DFT results

| Crystal | Symmetry | System | Theory | Remark | Result | experiment |
|---|---|---|---|---|---|---|
| Ti$_2$VS$_4$Se$_2$ | #156 | - | PBE+D3(BJ) | - | volume per atom 18.3 Å³/atom | - |
| ZrTe2 | P-3m1 | +0.75% biaxial strain in the (0001) plane | LDA | - | density of electronic states g(E) within roughly 0.2 eV on either side of the Fermi level 0.328 states/eV per atom; average v$_F$ 5.362 10⁵ m/s; E$_{strain}$ 0.825 meV per atom; mean in-plane stress (negative in compression) 0.682 GPa | - |
| Mg$_2$TlAl | #216 | - | r²SCAN | - | volume per atom 22.3 Å³/atom | - |
| KLaHf$_2$S$_6$ | #123 | - | PBEsol | - | ΔE$_f$ -1.64 eV/atom | - |
| orthorhombic ZnGeN$_2$ | #33 | - | PET-OMat-S (machine-learned potential) | - | ΔE relative to Ima2 -423.1 meV per atom | - |
| W | #229 | - | SevenNet-0 (machine-learned potential) | - | isotropic shear modulus μ (Hill approximation) 31.35 GPa; E$_{VRH}$ 90.88 GPa; single-crystal elastic constant C11 366.9 GPa; single-crystal elastic constant C12 267.1 GPa; single-crystal elastic constant C44 22.75 GPa; Poisson's ratio (Hill) 0.450 | shear modulus 160.6 GPa (293 K), Young's modulus 411 GPa (fiber), C11 523 GPa (single crystal, 293 K), C12 205.1 GPa (295 K, ultrasonic interferometry), C44 151 GPa (bcc, single crystal, 298 K), Poisson's ratio 0.28 (polycrystal, 295 K) |
| VMnAl2B2 | Amm2 | +2% biaxial strain in the (001) plane | PBEsol | - | lattice parameter a 3.017 angstrom; length of lattice vector b 3.085 angstrom; lattice parameter c 13.57 angstrom; theoretical density 4.773 g cm⁻³; mean nearest-neighbour distance 2.043 angstrom; shortest B nearest-neighbour distance 1.739 angstrom | - |
| TiTaSeTe$_3$ | #156 | - | LDA | doubtful: it includes the strain energy of another functional's geometry | ΔE$_f$ -0.56 eV/atom | - |